DFT results

HgI (mercury iodide) in I4/mmm (biaxially strained by -2% in the (001) plane) was studied in vdW-DF-cx (remark: doubtful: it relaxed to a cell whose proportions differ from the given one's by over 8%), where its volume equals 32 Å³/atom. Measurements on unstrained HgI (I4/mmm) find a volume of 35.39 Å³/atom (diffraction).
intermetallic NiFeCo₆ in Cmmm was studied in PBEsol+DMFT, where its largest lasting moment of a d shell in the paramagnet equals 1.752 μB and its largest instantaneous moment of a d shell equals 2.355 μB.
CaGe₄O₉ in C2 (biaxially strained by +1% in the (010) plane) was studied in hybrid DFT (HSE06), where its calculated smallest direct gap equals 5.057 eV.
FeB₂ (iron boride) in Pmmn was studied in DFT (r2SCAN), where its calculated band gap equals 0.0 eV.
Within DFT (PBEsol), A-type Y₂O₃ in P-3m1 is found to have a bulk modulus of 151 GPa. Experiment gives Y2O3 (Ia-3) a bulk modulus of 146 GPa (powder, equation of state).
intermetallic Mn₃FePd₄ in P2/m was studied in DFT (PBEsol), where its net moment equals 2.0 μB/atom.
L10-ordered PtFe was studied in LAK (remark: not the ground state), where its volume equals 15 Å³/atom. When PtFe (P4/mmm) is measured, the volume is 13.80 Å³/atom (diffraction).
intermetallic NiCu₃Ru₅ in Imm2 was studied in DFT (r2SCAN), where its longest distance from Ru to its first shell of neighbours equals 2.686 Å.
Within WC, ThCr2Si2-type BaRh₂As₂ (uniaxial strain ∥ [001]: -1%) is found to have a volume of 21 Å³/atom.
Within DFT (r2SCAN), NbCo₃Te₄ (niobium cobalt telluride) in P-43m is found to have a volume of 23 Å³/atom.
intermetallic YIn₂Ga₆ in P6/mmm was studied in optB88-vdW (remark: doubtful: it includes the strain energy of another functional's geometry), where its energy of formation equals -0.1 eV/atom.
Within DFT (r2SCAN), K2NiF4-type Ca₂GeO₄ (biaxially strained by -0.75% in the (001) plane) is found to have a mean electron mass of 0.44 m_e.
Within DFT (PBEsol), MoNi4 in R-3m (remark: without LO-TO splitting) is found to have a top optical phonon of 290 cm-1.
Within HISS, intermetallic Fe₅CoRh₂ in I4/mmm (biaxially strained by -2.25% in the (001) plane) is found to have a net moment of 2.4 μB/atom.
Within r2SCAN+D3(BJ), Mo2SSe3 in P3m1 (-3% biaxial strain in the (0001) plane) is found to have a strain normal to the (0001) plane of 1.366 %.
intermetallic Ta₃V₂Ni in Cmmm was studied in MACE-MPA-0 (machine-learned potential), where its energy of formation equals -0.1 eV/atom.